Simulation summary

Q: What does RPBE give for ordered Cd0.5Hg0.5S [P-4m2, no. 115]?
A: The mean atomic volume is 28 Å³ per atom.

Task: estimate the DFT (LDA) result for Na5AgTe3 [P-62m, no. 189].
Answer: mean atomic volume 30 Å³ per atom

Q: What does DFT-r2SCAN give for Bi2SbTe2S [P-3m1, no. 164]?
A: The unit-cell parameter a is 4.636 Å, the length of lattice vector c is 9.550 Å, the ρ_calc is 7.725 g/cm³ and the average nearest-neighbor distance is 3.069 Å.

Q: What does PBE+D3(BJ) give for PtSSe [P3m1, no. 156]?
A: The VRH shear modulus G is 29.84 GPa, the E_VRH is 75.82 GPa, the second-order elastic constant C11 is 162.6 GPa, the second-order elastic constant C12 is 62.14 GPa, the second-order elastic constant C13 is 28.89 GPa and the second-order elastic constant C33 is 44.92 GPa.

Task: estimate the SevenNet-0 (machine-learned potential) result for MgZnSiO4 [Imma] (+2.4% uniaxial strain along [001], other dimensions held).
Answer: total energy per atom referenced to zero strain 4.571 meV atom⁻¹ and uniaxial normal stress (compression negative) 5.952 GPa

Task: estimate the HSE06@PBE result for cubic strontium stannate.
Answer: calculated band gap E_g 3.2 eV
When SrSnO3 (Pnma) is measured, the optical gap is 4.1 eV (roughly, an indirect gap, at an unstated temperature).

Q: What does DFT-PBE give for Cd3SSeTe [Cm, no. 8]?
A: The unit-cell parameter a is 22.99 Å, the b-axis length is 4.416 Å, the length of lattice vector c is 7.653 Å, the ρ_calc is 5.219 g/cm³, the average nearest-neighbor distance is 2.648 Å and the angle β between the conventional lattice vectors a and c is 109.4 deg.

Task: estimate the PET-OMAD-S (machine-learned potential) result for HfTiNbN3 [P3m1, no. 156].
Answer: formation energy -1.7 eV/atom

Q: What does LAK give for B2 PdCu?
A: The mean atomic volume is 14 Å³ per atom.
In the lab, PdCu (Pm-3m) shows a volume of 13.34 Å³/atom (diffraction).

Task: estimate the DFT-r2SCAN result for Ni [Fm-3m].
Answer: mean atomic volume 11 Å³ per atom
In experiments on it, the volume is 10.94 Å³/atom (293 K, diffraction).

Q: What does DFT-PBE give for Pt2Al3 [P-3m1] (on the lattice of Pt2Ga3) (remark: without LO-TO splitting)?
A: The highest optical phonon frequency at Γ is 318 cm-1.

Task: estimate the optB88-vdW result for Hf2Ag [I4/mmm, no. 139].
Answer: formation energy -0.1 eV/atom

Q: What does optB88-vdW give for Ni2OSBr2 [Pmm2, no. 25]?
A: The DOS within ~0.2 eV of E_F is 0.495 states/eV per atom, the DOS spin polarization near E_F is 15.49 % and the largest single-site spin moment (m_max) is 0.348 μB.

Q: What does DFT-r2SCAN give for Ba2LaCu2TlO7 [Pmm2, no. 25] (uniaxial ε_[001] = +1%, ε_⊥ = 0) (remark: doubtful)?
A: The DOS within ~0.4 eV of E_F is 0.136 states/eV per atom.

Q: What does DFT (LDA) give for In3PAsSb [P3m1]?
A: The lowest ω_opt(Γ) (< 0 if imaginary) is 31.94 cm-1.

Task: estimate the rVV10 result for boron nitride [Fmm2, no. 42] (under uniaxial strain of +1.2% in the [100] direction).
Answer: conduction-band effective mass 0.48 m0

Q: What does DFT-r2SCAN give for Sc2InN3 [P-3m1, no. 164] (fixed Sc2GaN3 cell) (remark: without LO-TO splitting)?
A: The highest optical phonon frequency at Γ is 706 cm-1.

Q: What does DFT (LDA) give for ordered In0.5Ga0.5Sb0.75As0.25 [Pmm2, no. 25]?
A: The mean atomic volume is 29 Å³ per atom.

Task: estimate the LAK result for a two-dimensional structure of aluminum monosulfide.
Answer: calculated band gap E_g 2.3 eV

Task: estimate the DFT-PBEsol result for Hf3TiN4 [R-3m] (+2% biaxial strain in the (0001) plane).
Answer: unit-cell parameter a 3.199 Å, length of lattice vector c 30.07 Å, ρ_calc 11.95 g/cm³, average nearest-neighbor distance 2.223 Å, shortest center-to-vertex distance in the Ti coordination polyhedron 2.194 Å and distance from Ti to its farthest first-shell neighbor 2.194 Å

Q: What does DFT-PBE give for V2W3 [C2/m, no. 12] (under uniaxial strain of +2.4% in the [001] direction)?
A: The DOS within ~0.2 eV of E_F is 0.601 states/eV per atom.

Task: estimate the DFT-PBE result for Nb2CO [P3m1, no. 156].
Answer: Θ_D (elastic) 365.8 K

Task: estimate the DFT-r2SCAN result for yttrium phosphide [Fm-3m, no. 225].
Answer: bulk modulus B_0 90 GPa

Q: What does DFT-PBEsol give for KBiHf2O6 [Amm2, no. 38] ((100) in-plane biaxial strain of +1.5%) (remark: doubtful)?
A: The total energy per atom referenced to zero strain is 4.992 meV atom⁻¹.

Task: estimate the WC result for Fe4AsP [P21/m] (spins ferromagnetic).
Answer: DOS within ~0.4 eV of E_F 1.014 states/eV per atom, DOS spin polarization near E_F -52.10 % and largest single-site spin moment (m_max) 2.342 μB

Task: estimate the GFN1-xTB (tight binding) result for Al4NPAs2 [P-42m] (remark: without LO-TO splitting).
Answer: highest optical phonon frequency at Γ 404 cm-1

Task: estimate the DFT-r2SCAN result for LaBi2FeO6 [R3].
Answer: largest single-site spin moment (m_max) 4.084 μB

Task: estimate the DFT-PBEsol result for HFeO2 [Cm, no. 8].
Answer: largest single-site spin moment (m_max) 3.684 μB
In the lab, HFeO2 (Pnma) shows an ordered moment of 4.45 μB (powder, for Fe, neutron diffraction).

Q: What does DFT-PBE give for TiSnO4 [Pnc2] (-2.4% uniaxial strain along [010], other dimensions held) (remark: without LO-TO splitting)?
A: The highest optical phonon frequency at Γ is 775 cm-1.

Task: estimate the DFT-r2SCAN result for VSn2S6 [P-3m1, no. 164] (under an applied pressure of 3 GPa) (remark: doubtful: the average over energy may be far from the value at the Fermi level itself, and can even change the other way).
Answer: DOS within ~0.2 eV of E_F 0.272 states/eV per atom

Q: What does DFT-r2SCAN give for Zn2SnGeO6 [R3]?
A: The formation energy is -1.7 eV/atom.

Task: estimate the DFT-PBEsol result for MgIn2GeO6 [R3, no. 146].
Answer: ρ_calc 6.345 g/cm³, average nearest-neighbor distance 1.972 Å, unit-cell parameter a 5.260 Å, length of lattice vector c 13.84 Å and ⟨d_NN⟩ (Mg site, 3-fold coordination) 2.026 Å